PBEsol gives AsGaLa [I4̄m2] (-3% biaxial strain in the (100) plane) a volume per atom of 22.5 Å^3/atom.
As measured, MnTe (Fm-3m) has a volume of 26.73 Å³/atom (diffraction). PBE gives rock-salt MnTe [Fm-3m] (remark: not the ground state) a volume per atom of 23.7 Å^3/atom.
SevenNet-0 (machine-learned potential) predicts that ordered SrHf₀.₅Ti₀.₅O₃ [Amm2] (+2% biaxial strain in the (001) plane) has a volume per atom of 13.8 Å^3/atom.
PBE predicts that SnGeSiN4 [Pm] (+3% biaxial strain in the (100) plane) has a volume per atom of 13.7 Å^3/atom.
PBE predicts that As₂Ni₄Tm [P4₂/mnm] has a volume per atom of 13.9 Å^3/atom.
PBEsol predicts that Au₂In₃Sn [R3m] (+0.5% uniaxial strain along [1-100]) has a volume per atom of 23.7 Å^3/atom.
GFN1-xTB (tight binding) gives Al3P2As [Imm2] (+1.6% biaxial strain in the (001) plane) a volume per atom of 21.7 Å^3/atom.
CHGNet 0.3.0 (machine-learned potential) predicts that TaSbO5 [I4mm] has a volume per atom of 19.0 Å^3/atom.